DFT results

crystal; symmetry; case; theory; remark; result; lab value
In1 Pd1 Ti1 Zn1; F-43m, No. 216; -; PET-OMat-S (machine-learned potential); -; ΔHf -0.34 eV per atom; -
anatase-type SnO2; I41/amd; -; DFT-HSE06; -; atomic volume 13.5 Å^3/atom; SnO2 (P42/mnm): volume = 11.91 Å³/atom (diffraction)
MnPt; Pmma; -; PBEsol+SOC; not the ground state; calculated band gap 0.00 eV; MnPt (P4/mmm): band gap = 0 eV (metallic, no gap)
Mo1 Te4 Zr1; Pmmn, No. 59; -; SCAN+rVV10; -; density of electronic states g(E) within roughly 0.4 eV on either side of the Fermi level 0.620 states/eV per atom; -
As2 Li6 O6 S1 Se1; R3, No. 146; -; DFT-HSE06; -; calculated band gap 3.37 eV; -
Ag1 Cu2 Ti1; P4mm, No. 99; -; DFT (LDA); -; "density of electronic states g(E) within roughly 0.2 eV on either side of the Fermi level 0.792 states/eV per atom; ⟨vF⟩ 3.630 10⁵ m/s"; -
Y2ZnIn; Fm-3m; +0.5% biaxial strain in the (110) plane; DFT-HSE06; without LO-TO splitting; highest-frequency Γ mode without LO–TO splitting 153 1/cm; -
monoclinic CoAs₂; -; [010] axis strained by +1%, remaining dimensions unchanged; DFT (LDA); -; calculated direct band gap 0.253 eV; unstrained CoAs2 (P21/c): band gap = 0.35 eV (thermal gap, approximate)
Pd2 Zn1 Zr3; P4mm, No. 99; -; MACE-MPA-0 (machine-learned potential); -; ΔHf -0.50 eV per atom; -
Ge2 Nb1 Ta2 Zr1; I4mm, No. 107; -; HSE12s; -; calculated band gap 0.00 eV; -
Pt5 Rh1; C2/m, No. 12; [100] axis strained by +3.6%, remaining dimensions unchanged; DFT-PBEsol; -; "density of electronic states g(E) within roughly 0.2 eV on either side of the Fermi level 1.930 states/eV per atom; strain energy Es 21.48 meV per atom; uniaxial stress (tension positive) 12.11 GPa"; -
Ga2 O3; R3m, No. 160; -; DFT-r2SCAN; -; atomic volume 10.2 Å^3/atom; Ga2 O3 (C2/m): volume = 10.44 Å³/atom (273 K, diffraction)
Ga1 Re1 Si1; P4/nmm, No. 129; -; SOGGA11; -; atomic volume 14.3 Å^3/atom; -
Al3 As4 In3 Sb2; P3m1, No. 156; at 2 GPa; r2SCAN+D4; -; atomic volume 26.7 Å^3/atom; -
Ag2 Cd1 Te4 V1; I-42m, No. 121; -; SevenNet-0 (machine-learned potential); -; softest optical mode frequency at q = 0 (negative if unstable) 25.08 1/cm; -
C1 Ga1 Ta1 Ti1; P-3m1, No. 164; -; SCAN; -; density of electronic states g(E) within roughly 0.2 eV on either side of the Fermi level 0.272 states/eV per atom; -
Al1 Ga1 N5 Sc3; I4mm, No. 107; -; DFT-HSE06; -; calculated band gap 1.41 eV; -
Al2BiAsTe4; P2/m; -; PET-OMat-S (machine-learned potential); -; "shear modulus (VRH average) 18.96 GPa; aggregate Young's modulus Y (VRH) 49.85 GPa; max. Γ phonon freq. (computed cell) 204.5 1/cm; Poisson's ratio (Voigt–Reuss–Hill average) 0.315; longitudinal acoustic velocity (polycrystalline average) 3.340 km s⁻¹; speed of sound (shear waves, polycrystal) 1.738 km s⁻¹"; -
beta-BeO; -; +3% uniaxial deformation along [100]; DFT (LDA); without LO-TO splitting; highest-frequency Γ mode without LO–TO splitting 982 1/cm; unstrained BeO (bromellite, P63mc): highest zone-centre phonon = 1097 cm⁻¹ (Raman)
Ba3 O8 V2; R-3m, No. 166; -1.5% uniaxial deformation along [1-100]; HSE06+BSE; doubtful: the result may have an error that comes from the set-up or the analysis; photon energy of the first optically allowed exciton resonance 4.037 eV; -
Hf2 N2 Nb1 V1; Pm, No. 6; -; DFT-PBEsol; -; "softest optical mode frequency at q = 0 (negative if unstable) 121.8 1/cm; electron-phonon coupling constant λ 0.313; electron mean free path λ (300 K) 5.808 nm"; -
Ca1 Pt1 Ru1 Si2; I-4m2, No. 119; -; MACE-MPA-0 (machine-learned potential); without LO-TO splitting; highest-frequency Γ mode without LO–TO splitting 366 1/cm; -
Al1 In2 N4 Sc1; R-3m, No. 166; -; PET-MAD-S 1.6 (machine-learned potential); -; "elastic stiffness c44 108.3 GPa; Poisson's ratio (Voigt–Reuss–Hill average) 0.266; longitudinal acoustic velocity (polycrystalline average) 7.477 km s⁻¹; speed of sound (shear waves, polycrystal) 4.219 km s⁻¹; Debye temperature (elastic) 625.6 K"; -
S2 Se2 Sn1 Ti1; Pm, No. 6; at 6 GPa; PBEsol+DMFT; -; "largest lasting magnetic moment of any d shell in the paramagnetic regime 0.039 μ_B; largest instantaneous d-shell moment m_inst 1.451 μ_B; quasiparticle mass enhancement 1.032"; -
B1 La1 S3; C2/m, No. 12; -; DFT-r2SCAN; -; directionally averaged hole effective mass (harmonic mean) 0.866 m_e; -
fluorite-type CoSi2; Fm-3m; -3% uniaxial strain along [111]; DFT-r2SCAN; -; "ρλ perpendicular to the c-axis 9.324 10⁻¹⁶ Ω m²; ρλ product along [001] 9.187 10⁻¹⁶ Ω m²; strain energy Es 10.26 meV per atom; uniaxial stress (tension positive) -8.713 GPa"; -
Ag1 Al2 Au1 O4; P-6m2, No. 187; -; PET-MAD-S 1.6 (machine-learned potential); -; compression modulus 168 GPa; -
ordered Hg₀.₂₅Zn₀.₇₅S; P-43m, No. 215; -; PET-OMat-S (machine-learned potential); -; atomic volume 21.7 Å^3/atom; -
B1 Li1 Mg1 N2; I-4m2, No. 119; -; HSEsol; -; calculated band gap 3.67 eV; -
Ge2 In1 O7 Y1; C2, No. 5; -; MS1; -; atomic volume 13.5 Å^3/atom; -
Ca6 Se8 Zr1; Fm-3m, No. 225; (001) biaxial strain, ε = -2.25%; TASK; -; calculated direct band gap 2.671 eV; -
Be2 Cd3 S1 Te4; Imm2, No. 44; at 8 GPa; DFT-r2SCAN; -; "distance from Cd to its farthest first-shell neighbor 2.749 Å; volume change -11.87 %"; -